Relaxed structures from a DFT study of interstitial Mn in ZnO (P63mc)

They can include metastable forms and reference structures, such as a clean host or a free molecule. Learned potentials proposed many of the starting structures, and made any amorphous part.

A periodic cell (MnO36Zn36, charge +3, net moment 4 μB), relaxed in DD-RSH-CAM with forces of up to 0.20 eV/Å left:
73
Lattice="9.7064 0 0 4.8532 8.406 0 0 0 10.4233" pbc="T T T"
Zn 6.515 1.829 0.029
Zn 3.223 1.837 0.081
Mn 9.725 0.29 0.918
O 13.23 7.721 1.798
O 6.337 7.602 1.883
O 3.246 1.866 2.041
O 6.481 1.867 1.991
O 4.852 4.673 1.951
O 8.086 4.684 1.965
O 11.324 4.67 1.96
O 9.686 7.487 1.951
O 9.729 1.776 2.218
Zn 8.054 6.557 2.546
Zn 4.872 0.943 2.617
Zn 3.252 3.747 2.6
Zn 6.457 3.74 2.593
Zn 9.695 3.712 2.583
Zn 11.161 6.463 2.623
Zn 4.857 6.456 2.659
Zn 7.979 1.036 2.841
Zn 1.742 1.011 2.867
O 8.075 6.567 4.503
O 11.342 6.565 4.53
O 4.875 0.941 4.582
O 3.256 3.741 4.561
O 6.457 3.723 4.561
O 9.711 3.745 4.582
O 4.842 6.524 4.591
O 1.635 0.938 4.815
O 8.079 0.935 4.761
Zn 8.062 4.688 5.11
Zn 11.357 4.678 5.138
Zn 3.327 1.919 5.233
Zn 9.689 1.92 5.226
Zn 4.861 4.65 5.233
Zn 6.468 7.399 5.214
Zn 12.944 7.435 5.249
Zn 9.697 7.486 5.174
Zn 6.431 1.901 5.277
O 8.031 4.683 7.082
O 11.38 4.677 7.103
O 9.705 7.483 7.144
O 3.269 1.872 7.221
O 4.857 4.638 7.207
O 6.468 7.416 7.213
O 12.949 7.421 7.238
O 6.469 1.853 7.255
Zn 1.678 0.883 7.411
O 9.711 1.888 7.374
Zn 9.698 3.943 7.617
Zn 8.026 0.859 7.719
Zn 8.128 6.509 7.741
Zn 11.283 6.511 7.74
Zn 3.237 3.736 7.833
Zn 6.478 3.732 7.826
Zn 4.858 6.478 7.813
Zn 4.856 0.914 7.86
Zn 9.771 2.04 9.428
O 9.711 3.876 9.626
O 8.188 6.459 9.719
O 11.244 6.465 9.728
O 4.85 0.93 9.837
O 3.215 3.673 9.813
O 6.499 3.682 9.804
O 4.872 6.52 9.824
O 8.275 0.84 9.921
O 1.41 0.852 10.148
Zn 6.625 7.271 10.249
Zn 12.823 7.273 10.218
Zn 4.862 4.591 10.408
Zn 8.101 4.613 10.421
Zn 11.322 4.621 10.414
Zn 9.714 7.471 10.404

A periodic cell (MnO36Zn36, charge +2, net moment 5 μB), relaxed in DD-RSH-CAM:
73
Lattice="9.7064 0 0 4.8532 8.406 0 0 0 10.4233" pbc="T T T"
Zn 3.22 1.836 0.015
Zn 6.503 1.835 0.015
Zn 8.104 4.628 0.005
Zn 11.32 4.627 0.004
Mn 9.705 0.373 0.939
O 6.393 7.569 1.898
O 13.025 7.567 1.895
O 3.234 1.864 1.988
O 6.478 1.863 1.989
O 4.854 4.666 1.957
O 8.091 4.682 1.972
O 11.323 4.682 1.972
O 9.708 7.479 1.961
O 9.707 1.813 2.289
Zn 4.855 0.94 2.599
Zn 3.241 3.739 2.589
Zn 6.467 3.738 2.59
Zn 9.707 3.745 2.63
Zn 4.855 6.472 2.645
Zn 8.076 6.562 2.558
Zn 11.341 6.562 2.559
Zn 1.742 1.002 2.845
Zn 7.967 1.002 2.85
O 8.077 6.564 4.522
O 11.348 6.564 4.522
O 4.859 0.944 4.572
O 3.257 3.726 4.558
O 6.463 3.725 4.56
O 9.712 3.745 4.63
O 4.859 6.526 4.588
O 1.639 0.934 4.766
O 8.079 0.933 4.769
Zn 8.063 4.693 5.128
Zn 11.363 4.692 5.127
Zn 4.86 4.65 5.217
Zn 6.477 7.429 5.235
Zn 12.949 7.428 5.237
Zn 9.713 7.477 5.154
Zn 3.293 1.897 5.258
Zn 6.424 1.897 5.262
Zn 9.713 1.899 5.263
O 8.036 4.676 7.104
O 11.382 4.675 7.103
O 9.708 7.47 7.139
O 3.259 1.857 7.228
O 6.456 1.855 7.231
O 4.857 4.636 7.195
O 6.471 7.413 7.214
O 12.948 7.412 7.216
O 9.71 1.878 7.357
Zn 9.708 3.909 7.604
Zn 1.701 0.853 7.711
Zn 8.015 0.852 7.714
Zn 4.857 0.903 7.846
Zn 3.238 3.728 7.824
Zn 6.474 3.727 7.824
Zn 4.857 6.479 7.811
Zn 8.125 6.507 7.753
Zn 11.29 6.507 7.751
Zn 9.718 2.031 9.446
O 9.711 3.869 9.632
O 8.173 6.471 9.733
O 11.25 6.47 9.731
O 1.544 0.864 9.818
O 4.861 0.923 9.822
O 8.182 0.863 9.822
O 3.223 3.7 9.803
O 6.496 3.699 9.804
O 4.861 6.528 9.819
Zn 6.603 7.301 10.278
Zn 12.824 7.293 10.27
Zn 4.86 4.609 10.411
Zn 9.713 7.466 10.419

A periodic cell (MnO36Zn36, charge +1, net moment 4 μB), relaxed in DD-RSH-CAM:
73
Lattice="9.7064 0 0 4.8532 8.406 0 0 0 10.4233" pbc="T T T"
Zn 3.24 1.869 0.008
Zn 6.475 1.869 0.007
Zn 4.857 4.672 0.008
Zn 8.081 4.662 0.011
Zn 11.339 4.662 0.01
Zn 9.71 7.485 0.009
Mn 0.009 0.003 0.983
O 9.713 1.811 1.937
O 6.429 7.501 1.936
O 12.995 7.501 1.934
O 3.251 1.874 1.981
O 6.466 1.874 1.981
O 4.858 4.658 1.981
O 8.092 4.669 1.977
O 11.331 4.668 1.977
O 9.711 7.473 1.976
Zn 4.858 0.937 2.613
Zn 3.244 3.733 2.614
Zn 6.472 3.733 2.614
Zn 9.711 3.729 2.593
Zn 8.09 6.539 2.595
Zn 11.329 6.537 2.595
Zn 1.736 0.999 2.759
Zn 7.98 0.998 2.756
Zn 4.858 6.407 2.755
O 4.858 0.951 4.582
O 3.256 3.727 4.583
O 6.46 3.727 4.584
O 9.711 3.713 4.56
O 8.075 6.549 4.559
O 11.348 6.548 4.559
O 1.628 0.936 4.672
O 8.087 0.937 4.67
O 4.858 6.531 4.669
Zn 8.086 4.665 5.152
Zn 11.338 4.665 5.153
Zn 9.712 7.481 5.153
Zn 3.268 1.883 5.265
Zn 6.45 1.883 5.266
Zn 9.711 1.882 5.27
Zn 4.858 4.641 5.267
Zn 6.488 7.464 5.269
Zn 12.935 7.464 5.269
O 8.073 4.658 7.123
O 11.348 4.659 7.124
O 9.711 7.494 7.125
O 3.239 1.868 7.236
O 6.476 1.868 7.237
O 4.857 4.673 7.239
O 9.71 1.878 7.26
O 6.483 7.466 7.258
O 12.937 7.466 7.256
Zn 9.71 3.796 7.713
Zn 8.144 6.507 7.714
Zn 11.277 6.508 7.716
Zn 1.629 0.937 7.813
Zn 4.856 0.924 7.828
Zn 8.084 0.936 7.815
Zn 3.231 3.741 7.827
Zn 6.482 3.741 7.827
Zn 4.855 6.532 7.819
O 9.709 3.877 9.699
O 8.215 6.465 9.699
O 11.207 6.467 9.701
O 4.857 0.931 9.811
O 3.238 3.737 9.811
O 6.477 3.738 9.811
O 1.553 0.893 9.865
O 8.161 0.892 9.867
O 4.857 6.623 9.871
Zn 9.709 2.101 10.168
Zn 6.683 7.353 10.18
Zn 12.737 7.354 10.194

A periodic cell (MnO36Zn36, charge +1), relaxed in DD-RSH-CAM:
73
Lattice="9.7064 0 0 4.8532 8.406 0 0 0 10.4233" pbc="T T T"
Zn 3.241 1.857 0.027
Zn 6.471 1.855 0.026
Zn 8.075 4.647 0.019
Zn 11.338 4.648 0.016
Zn 4.853 4.656 0.025
Zn 9.706 7.473 0.016
Mn 4.856 8.392 0.825
O 9.714 1.832 1.962
O 3.248 1.859 1.997
O 6.467 1.859 1.996
O 4.857 4.647 1.996
O 8.093 4.657 1.987
O 11.325 4.656 1.985
O 6.456 7.472 1.963
O 9.709 7.456 1.985
O 12.963 7.468 1.954
Zn 4.857 0.923 2.625
Zn 3.242 3.721 2.625
Zn 6.47 3.72 2.627
Zn 9.709 3.716 2.618
Zn 8.086 6.527 2.619
Zn 11.331 6.526 2.617
Zn 1.669 0.948 2.677
Zn 8.046 0.947 2.671
Zn 4.857 6.471 2.672
O 1.624 0.923 4.633
O 4.859 0.936 4.598
O 8.093 0.922 4.627
O 3.253 3.718 4.598
O 6.463 3.717 4.599
O 9.711 3.71 4.586
O 4.857 6.525 4.627
O 8.081 6.532 4.587
O 11.34 6.532 4.584
Zn 8.084 4.653 5.181
Zn 11.338 4.652 5.18
Zn 9.711 7.471 5.181
Zn 3.249 1.861 5.25
Zn 6.472 1.859 5.251
Zn 9.711 1.854 5.251
Zn 4.858 4.653 5.251
Zn 6.473 7.461 5.251
Zn 12.947 7.461 5.25
O 3.225 1.847 7.234
O 6.481 1.846 7.235
O 9.705 1.854 7.243
O 8.07 4.645 7.154
O 11.339 4.643 7.153
O 4.852 4.667 7.235
O 6.471 7.456 7.244
O 9.703 7.475 7.153
O 12.937 7.455 7.241
Zn 9.704 3.757 7.738
Zn 8.118 6.503 7.737
Zn 11.288 6.502 7.737
Zn 4.852 0.916 7.827
Zn 3.232 3.722 7.827
Zn 6.47 3.721 7.827
Zn 1.613 0.917 7.852
Zn 8.091 0.914 7.856
Zn 4.849 6.528 7.855
O 9.704 3.841 9.723
O 8.191 6.462 9.724
O 11.217 6.462 9.721
O 4.855 0.919 9.812
O 3.236 3.723 9.812
O 6.471 3.721 9.813
O 1.583 0.899 9.879
O 8.13 0.892 9.882
O 4.85 6.572 9.881
Zn 9.711 2.085 10.304
Zn 6.673 7.346 10.303
Zn 12.736 7.34 10.307

A periodic cell (MnO36Zn36, charge +1, net moment 6 μB), relaxed in DD-RSH-CAM with forces of up to 0.13 eV/Å left:
73
Lattice="9.7064 0 0 4.8532 8.406 0 0 0 10.4233" pbc="T T T"
Zn 3.236 1.853 0.015
Zn 6.477 1.852 0.015
Zn 8.078 4.649 0.018
Zn 11.339 4.649 0.017
Zn 4.855 4.66 0.014
Zn 9.707 7.473 0.017
Mn 4.856 8.392 0.942
O 9.709 1.801 1.934
O 6.426 7.487 1.933
O 12.991 7.486 1.933
O 3.249 1.861 1.986
O 6.462 1.861 1.986
O 4.855 4.643 1.986
O 8.089 4.656 1.987
O 11.327 4.656 1.986
O 9.708 7.459 1.986
Zn 4.855 0.925 2.624
Zn 3.242 3.719 2.625
Zn 6.466 3.718 2.626
Zn 9.708 3.719 2.607
Zn 8.086 6.526 2.607
Zn 11.328 6.525 2.607
Zn 1.718 0.977 2.743
Zn 7.991 0.977 2.743
Zn 4.854 6.409 2.743
O 4.856 0.938 4.593
O 3.252 3.714 4.594
O 6.459 3.714 4.595
O 9.709 3.703 4.57
O 8.073 6.535 4.569
O 11.344 6.535 4.569
O 1.624 0.923 4.664
O 8.087 0.923 4.665
O 4.856 6.519 4.664
Zn 8.082 4.651 5.165
Zn 11.337 4.651 5.165
Zn 9.709 7.471 5.165
Zn 3.259 1.867 5.269
Zn 6.453 1.867 5.271
Zn 9.709 1.864 5.272
Zn 4.856 4.633 5.271
Zn 6.481 7.455 5.272
Zn 12.937 7.454 5.271
O 8.069 4.644 7.134
O 11.345 4.644 7.133
O 9.707 7.481 7.133
O 3.233 1.851 7.244
O 6.476 1.851 7.246
O 4.854 4.66 7.245
O 9.707 1.857 7.259
O 6.474 7.456 7.259
O 12.94 7.456 7.258
Zn 9.707 3.773 7.718
Zn 8.134 6.497 7.718
Zn 11.28 6.497 7.718
Zn 1.622 0.922 7.839
Zn 4.854 0.91 7.834
Zn 8.086 0.92 7.841
Zn 3.228 3.725 7.834
Zn 6.479 3.725 7.835
Zn 4.853 6.519 7.84
O 9.707 3.868 9.702
O 8.216 6.45 9.702
O 11.199 6.451 9.701
O 4.855 0.919 9.82
O 3.236 3.722 9.82
O 6.473 3.722 9.821
O 1.543 0.876 9.886
O 8.17 0.874 9.889
O 4.854 6.614 9.888
Zn 9.71 2.116 10.24
Zn 6.699 7.329 10.239
Zn 12.715 7.326 10.242

A periodic cell (MnO36Zn36, charge +5), relaxed in DD-RSH-CAM with forces of up to 0.33 eV/Å left:
73
Lattice="9.7064 0 0 4.8532 8.406 0 0 0 10.4233" pbc="T T T"
Zn 3.196 1.879 0.103
Zn 4.817 4.697 0.107
Mn 5.321 8.104 1.225
O 9.776 1.365 1.88
O 13.36 7.612 1.89
O 6.457 1.879 1.964
O 8.084 4.677 1.968
O 11.345 4.679 1.98
O 9.717 7.487 1.965
O 3.214 1.871 2.054
O 4.843 4.672 2.061
O 6.365 7.498 2.175
Zn 4.865 0.953 2.625
Zn 3.238 3.73 2.639
Zn 6.473 3.719 2.627
Zn 9.709 3.94 2.644
Zn 11.235 6.501 2.604
Zn 7.973 0.995 2.699
Zn 8.246 6.465 2.665
Zn 1.713 1.302 3.008
Zn 4.583 6.246 3.03
O 9.729 3.721 4.537
O 11.361 6.539 4.518
O 4.852 0.946 4.577
O 8.048 0.964 4.614
O 3.229 3.743 4.596
O 6.469 3.737 4.58
O 8.108 6.532 4.587
O 1.602 0.96 4.861
O 4.825 6.537 4.88
Zn 8.08 4.629 5.2
Zn 11.341 4.675 5.248
Zn 6.537 7.437 5.212
Zn 9.749 7.506 5.187
Zn 3.354 1.93 5.299
Zn 6.429 1.897 5.266
Zn 9.583 1.932 5.284
Zn 4.864 4.526 5.306
Zn 12.828 7.56 5.287
O 8.078 4.604 7.148
O 9.755 7.513 7.137
O 6.408 1.904 7.221
O 11.322 4.67 7.206
Zn 1.591 1.008 7.325
O 3.238 1.897 7.259
O 9.641 1.887 7.256
O 4.827 4.643 7.263
Zn 4.769 6.515 7.31
O 12.89 7.52 7.259
O 6.483 7.459 7.355
Zn 8.295 6.419 7.665
Zn 7.996 0.989 7.829
Zn 9.707 3.767 7.825
Zn 11.292 6.52 7.819
Zn 4.839 0.935 7.863
Zn 3.206 3.748 7.914
Zn 6.462 3.743 7.872
Zn 6.569 7.391 9.37
O 8.178 6.481 9.654
O 4.741 0.951 9.838
O 7.984 0.994 9.809
O 6.399 3.824 9.845
O 9.693 3.771 9.814
O 11.272 6.528 9.806
O 3.223 3.736 9.892
Zn 9.558 1.978 10.289
Zn 12.761 7.542 10.262
O 1.353 0.628 10.367
Zn 6.353 1.936 10.413
Zn 8.049 4.695 10.403
Zn 11.308 4.679 10.419
O 4.954 6.885 10.354
Zn 9.657 7.495 10.398

A periodic cell (MnO36Zn36, charge +5, net moment 2 μB), relaxed in DD-RSH-CAM with forces of up to 0.13 eV/Å left:
73
Lattice="9.7064 0 0 4.8532 8.406 0 0 0 10.4233" pbc="T T T"
Zn 8.066 4.686 0.008
Zn 11.313 4.676 0.02
Zn 9.682 7.484 0.005
Zn 3.208 1.872 0.122
Zn 6.454 1.879 0.141
Zn 4.832 4.696 0.125
Mn 9.601 0.065 1.008
O 8.111 4.62 1.976
O 11.313 4.673 1.988
O 9.757 7.476 1.976
O 3.234 1.868 2.074
O 6.466 1.87 2.09
O 4.852 4.674 2.079
O 9.673 1.584 2.153
O 13.174 7.645 2.153
O 6.08 7.704 2.208
Zn 9.72 3.647 2.517
Zn 11.403 6.564 2.515
Zn 4.851 0.928 2.637
Zn 3.224 3.741 2.614
Zn 6.475 3.74 2.635
Zn 8.426 6.34 2.701
Zn 1.732 1.16 2.939
Zn 4.706 6.327 2.943
Zn 7.923 1.029 2.966
O 9.702 3.709 4.511
O 11.346 6.551 4.51
O 4.852 0.942 4.597
O 3.234 3.734 4.575
O 6.466 3.735 4.596
O 8.114 6.523 4.584
O 1.627 0.944 4.899
O 8.059 0.956 4.94
O 4.849 6.526 4.904
Zn 11.323 4.669 5.115
Zn 8.082 4.626 5.179
Zn 6.56 7.424 5.201
Zn 9.743 7.501 5.177
Zn 3.353 1.941 5.282
Zn 6.348 1.942 5.305
Zn 9.689 1.959 5.256
Zn 4.848 4.525 5.276
Zn 12.848 7.446 5.256
O 8.033 4.646 7.137
O 11.353 4.65 7.092
O 9.7 7.524 7.134
Zn 1.668 0.968 7.307
O 3.276 1.902 7.257
O 6.402 1.904 7.283
O 4.838 4.609 7.251
Zn 4.845 6.471 7.282
Zn 8.015 0.973 7.389
O 9.702 1.895 7.44
O 6.477 7.464 7.426
O 12.913 7.459 7.434
Zn 9.701 3.911 7.727
Zn 11.171 6.448 7.732
Zn 8.215 6.462 7.732
Zn 4.835 0.928 7.931
Zn 3.206 3.749 7.91
Zn 6.459 3.749 7.934
Zn 9.716 2.005 9.597
Zn 6.525 7.433 9.582
Zn 12.829 7.388 9.608
O 9.692 3.858 9.709
O 8.137 6.51 9.718
O 11.211 6.489 9.71
O 4.833 0.959 9.896
O 3.231 3.738 9.881
O 6.436 3.744 9.9
O 1.34 0.794 10.346
O 8.314 0.799 10.264
O 4.832 6.858 10.35
